Calculated properties

Formula & Symmetry & Case & Functional & Remark & Result & observed \\
\hline
intermetallic CdAgBi & #186 & - & DFT-HSE06 & - & density of states within about 0.2 eV of the Fermi level 0.309 states/eV per atom; elastic constant C11 61.54 GPa; elastic constant C12 66.86 GPa; elastic constant C13 41.25 GPa; elastic constant C33 65.23 GPa; elastic constant C44 9.31 GPa & - \\
niobium tungsten silicide (NbWSi) & #62 & - & SG4 & - & density of states within about 0.4 eV of the Fermi level 0.608 states/eV per atom & - \\
As3 In4 N1 & #156 & P = 6 GPa & MACE-MPA-0 (machine-learned potential) & without LO-TO splitting & highest zone-center phonon frequency 528 cm⁻¹ & - \\
tungsten ruthenium nitride (WRuN) & #10 & - & DFT-r2SCAN & - & density 14.36 g/cm³; mean distance to the nearest neighbour 2.121 Å; lattice constant a 4.956 Å; lattice constant b 2.845 Å; lattice constant c 5.138 Å; β of the conventional cell 107.4 ° & - \\
Hf1 O1 S2 Zn1 & #9 & - & DFT-r2SCAN & doubtful & mean electron effective mass 0.71 electron masses & - \\
Be2 Mg2 S1 Te3 & #115 & - & MACE-MPA-0+D3(BJ) (machine-learned potential) & - & formation energy -0.58 eV per atom & - \\
NiRhF6 & R-3 & +2.4% biaxial strain in the (0001) plane & PET-OMat-S (machine-learned potential) & - & volume 13.0 Å³ per atom & - \\
intermetallic MoCo2 & #63 & P = 5 GPa & r2SCAN+rVV10+SOC & - & density of states within about 0.2 eV of the Fermi level 0.990 states/eV per atom & - \\
ruthenium germanide (Ru2Ge3) & #116 & (001) in-plane biaxial strain of -1.5% & DFT-r2SCAN & without LO-TO splitting & highest zone-center phonon frequency 333 cm⁻¹ & - \\
potassium strontium antimonide (KSrSb) & #194 & - & DFT-PBEsol & - & elastic Debye temperature 212.4 K & - \\
calcium scandium selenide (Ca2ScSe3) & #71 & - & PET-OMAD-S (machine-learned potential) & without LO-TO splitting & highest zone-center phonon frequency 243 cm⁻¹ & - \\
Zn2Ge2PAs3 & C2 & - & DFT-PBEsol & - & mean electron effective mass 0.04 electron masses & - \\
intermetallic ZrPtNi4 & #216 & P = 2.5 GPa & HSE12s & - & lowest optical phonon at the zone centre (negative if imaginary) 128.5 cm⁻¹ & - \\
Cd8 Se3 Te5 & #156 & - & PET-OMAD-S (machine-learned potential) & - & volume 31.9 Å³ per atom & - \\
bcc Ta & - & - & LAK & - & density of states within about 0.2 eV of the Fermi level 1.267 states/eV per atom; mean Fermi velocity 5.820 10⁵ m/s; Drude plasma energy (mean over directions) 8.083 eV; resistivity times mean free path, ρλ (mean over directions) 4.814 10⁻¹⁶ Ω m² & plasma energy = 7.2 eV (295 K, Drude fit) \\
calcium bismuth zirconium oxide (CaBi2ZrO6) & #148 & - & MACE-MPA-0 (machine-learned potential) & - & lowest optical phonon at the zone centre (negative if imaginary) 79.41 cm⁻¹ & - \\
Hf2ZrPtS8 & C2/m & - & MACE-MPA-0 (machine-learned potential) & - & bulk modulus 43 GPa & - \\
barium scandium zirconium oxide (Ba3Sc2ZrO9) & #164 & - & DFT-PBEsol & - & volume 14.4 Å³ per atom & - \\
S2 Se4 Zr3 & #164 & - & DFT (LDA) & - & lowest optical phonon at the zone centre (negative if imaginary) 23.48 cm⁻¹ & - \\
strontium hafnium tin oxide (Sr2HfSnO6) & #12 & - & DFT-PBEsol & - & bulk modulus 161 GPa & - \\
Cd1 Pb1 S1 Te1 & #8 & same cell size and shape as PbGeSTe & DFT-r2SCAN & - & lowest optical phonon at the zone centre (negative if imaginary) 25.67 cm⁻¹ & - \\
SrSnS3 & R-3c & - & DFT-PBEsol & - & hole mass (harmonic mean over directions) 0.438 m_e & - \\
Ge1 Sc2 Se6 Si1 & #146 & - & HSE06+D3(BJ) & - & calculated band gap 1.87 eV & - \\
intermetallic TaW2Nb & #216 & - & DFT-PBEsol & - & density of states within about 0.2 eV of the Fermi level 0.672 states/eV per atom; shear modulus (Hill average) 85.34 GPa; Young's modulus (Hill average) 230.7 GPa; elastic constant C11 403.7 GPa; elastic constant C12 187.5 GPa; elastic constant C44 72.80 GPa & - \\
intermetallic ZrIn3 & #139 & - & HSEsol & - & density of states within about 0.2 eV of the Fermi level 0.295 states/eV per atom; mean Fermi velocity 7.641 10⁵ m/s & - \\
Al5As4Sb & I-4m2 & -1% uniaxial strain along [001] & DFT-PBEsol & - & lowest optical phonon at the zone centre (negative if imaginary) 57.03 cm⁻¹; mean lattice thermal conductivity at 300 K 32.31 W/(m K); lattice thermal conductivity across the c axis at 300 K 38.27 W/(m K); mean lattice thermal conductivity at 300 K with a single isotope of each element 32.53 W/(m K) & - \\
S3 Te2 Zn5 & #5 & -3% axial strain in the [010] direction & DFT (LDA) & - & calculated band gap 1.29 eV & - \\
Bi2 Ge1 O5 & #36 & under biaxial strain of +3% in the (001) plane, other dimensions fixed & HISS & - & calculated band gap 4.45 eV & Bi2 Ge1 O5 (orthorhombic, Cmc21): optical gap = 3.35 eV (powder, nanostructure, from absorption edge near 370 nm, nanosheet microflowers, UV-vis diffuse reflectance) \\
zinc aluminum tin antimonide (ZnAl2SnSb4) & #121 & - & PET-OMAD-S (machine-learned potential) & - & volume 30.0 Å³ per atom & - \\
D03 Fe3Ge & - & -1.2% axial strain in the [111] direction & DFT-HSE06 & - & volume 12.9 Å³ per atom & unstrained Fe3Ge (P63/mmc): volume = 12.21 Å³/atom (diffraction) \\
beryllium copper lead telluride (BeCu2PbTe4) & #82 & - & DFT-PBEsol & - & volume 27.1 Å³ per atom & - \\
intermetallic SrAuAg & #187 & - & DFT (LDA) & - & density of states within about 0.2 eV of the Fermi level 0.325 states/eV per atom; mean Fermi velocity 7.376 10⁵ m/s & - \\